monoclinic lanthanum orthoborate was studied in an estimate of Ce³⁺'s light (r2SCAN+U ΔSCF and a learned potential's force constants, scaled to measurement), where its estimated energy of Ce³⁺'s 5d-4f emission equals 3.47 eV.

Within an estimate of Ce³⁺'s light (PBEsol ΔSCF and a learned potential's force constants, scaled to measurement), BaY2AlO4N (space group I4/mcm) is found to have an estimated energy of Ce³⁺'s 5d-4f emission of 1.70 eV.

La3Sc2Al3O12 (space group Ia-3d) was studied in an estimate of Ce³⁺'s light (r2SCAN+U ΔSCF and a learned potential's force constants, scaled to measurement), where its estimated energy of Ce³⁺'s 5d-4f emission equals 2.09 eV.

BaInI3 (space group No. 62) was studied in an estimate of Ce³⁺'s light (r2SCAN+U ΔSCF and a learned potential's force constants, scaled to measurement), where its estimated energy of Ce³⁺'s 5d-4f emission equals 3.01 eV.